Computed values

formula, space group, system, method, remark, result, experiment
Ti3N2, "R-3c, No. 167", -, WC, doubtful: it includes the strain energy of another functional's geometry, formation energy -1.82 eV per atom, -
Ti2C, R-3m, -, DFT (PBEsol), -, volume 12.8 Å³ per atom, -
MoN, "P63/mmc, No. 194", -, revPBE, -, density of states within about 0.4 eV of the Fermi level 0.446 states/eV per atom, -
BiSb3Se2Te2S2, Cm, -, HSE06@PBE, "doubtful: the step to a band edge, which was taken from another method's bands, may not hold here", theoretical band gap 0.19 eV, -
Cs2PbO3, "Cmcm, No. 63", -, DFT (PBEsol), -, formation energy -1.29 eV per atom, -
KCoMnAs2, "I-4m2, No. 119", "(100) facet, 7.6 Å thick layer", DFT (PBEsol), -, density of states within about 0.2 eV of the Fermi level 0.392 states/eV per atom; spin polarisation near the Fermi level 8.01 %; largest spin moment on one atom 2.992 μB, -
AlIn2GaAs3P, "Cm, No. 8", -, hybrid DFT (HSE06), -, theoretical band gap 1.33 eV, -
ZnSiN2, "P3m1, No. 156", "(11-20) facet, 4.6 Å thick layer", DFT (LDA), -, surface energy 1.92 J/m², -
AgReO4, "I41/a, No. 88", "(001) facet, 11.3 Å thick layer", HSE06@PBE, -, electron affinity 4.70 eV, -
TaS2, "R-3m, No. 166", "freestanding sheet, 2-layer stack", WC, -, density of states at the Fermi level 0.457 states/eV per atom, -
dhcp Al, -, "(0001) facet, 6.9 Å thick layer", DFT (PBE), doubtful: it includes the strain energy of another functional's geometry, surface energy 0.78 J/m², Al (Fm-3m): mean surface energy 1.14 J/m² (in ultra high vacuum or helium)
Ga2Al2Bi3As, Fmm2, -, PET-OMat-S (machine-learned potential), -, shear modulus (Hill average) 24.30 GPa; Young's modulus (Hill average) 61.00 GPa; highest zone-centre vibration of the computed cell 304.7 cm⁻¹; energy of mixing from GaAlBi2 and GaAlAs2 in the P-4m2 structure 21.68 meV/atom, -
SnGe2S2Te, "P3m1, No. 156", -, hybrid DFT (HSE06), -, theoretical band gap 0.68 eV, -
VSe, "P63/mmc, No. 194", "(10-10) facet, 12.7 Å thick layer", DFT (PBEsol), -, net magnetic moment 1.01 μB per atom, -
B2 TiRu, "Pm-3m, No. 221", -, r²SCAN+rVV10, doubtful: it includes the strain energy of another functional's geometry, formation energy -0.84 eV per atom, formation enthalpy -154 kJ/mol (calorimetry)
HfZrCN, P3m1, "neutral N vacancy, 36-atom cell, from the pure elements", DFT (r2SCAN), -, formation energy 2.88 eV, -